At the revTPSS level, RbBO2 (rubidium metaborate) (space group No. 167) shows a mean atomic volume of 17 Å^3/atom. In the lab, it shows a volume of 16.12 Å³/atom (293 K, diffraction).

According to rev-vdW-DF2, MnP-type PtGe (space group Pnma) has an a of 5.804 Å, a b of 3.734 Å and a lattice parameter c of 6.139 Å. In the lab, PtGe (Pnma) shows a = 5.732, b = 3.701, c = 6.088 Å (diffraction, on the paper's own axes).

According to BEEF-vdW, La2Ti2O7 (space group P21) has a ΔE_f of -3.4 eV/atom.

At the r2SCAN+rVV10 level, rock-salt TiC (space group Fm-3m) shows a shear modulus (isotropic average) of 196 GPa, an isotropic Young's modulus of 472 GPa, an aggregate Poisson's ratio of 0.206, a C11 of 543 GPa, a C12 of 130 GPa and a C13 of 130 GPa. Experiment gives TiC (Fm-3m) a shear modulus of 186 GPa (face centered cubic), a Young's modulus of 440 GPa, a Poisson's ratio of 0.199 (cubic, polycrystal, 293 K), a C11 of 500 GPa (NaCl structure) and a C12 of 113 GPa (cubic, single crystal, 298 K).

At the HSEsol level, Ag (elemental silver) shows a bulk modulus K of 109 GPa. In experiments on it, the bulk modulus is 103 GPa (fcc, isothermal).

At the PBE0 level, CsCl-type cobalt aluminide shows a shear modulus (isotropic average) of 129 GPa, an isotropic Young's modulus of 287 GPa, an aggregate Poisson's ratio of 0.116, a C11 of 266 GPa, a C12 of 54.3 GPa and a C13 of 54.3 GPa. Experimentally, it has a Young's modulus of 294 GPa (B2).

At the optB86b-vdW level, h-lutetium manganite (space group No. 185) shows a magnetic moment of 0.3 μ_B/atom.

At the HSEsol level, rock-salt europium(II) telluride (space group No. 225) shows an electronic dielectric constant of 6.74. When it is measured, the electronic permittivity is 5.75.

At the MS2 level, LiCa3OsO6 (space group No. 167) shows a mean atomic volume of 12 Å^3/atom. Experimentally, it has a volume of 12.17 Å³/atom (290 K, diffraction).

At the revPBE+D3 level, perovskite potassium cobalt trifluoride (space group No. 221) shows a highest phonon frequency as q → 0 including the nonanalytic term of 464 cm⁻¹.

According to PET-OMat (a learned potential that was trained on PBE), at its own relaxed structure and not DFT's, Cs2SO4 (caesium sulfate) (space group No. 62) has a ΔE_f of -1.9 eV/atom. When Cs2SO4 (Pnma) is measured, the formation enthalpy is -1419 kJ/mol, or -2.101 eV/atom (orthorhombic H1_6, 298 K).

At the PBE0 level, corundum-type titanium sesquioxide shows a C33 of 292 GPa, a C44 of 59.8 GPa and a C66 of 99.2 GPa.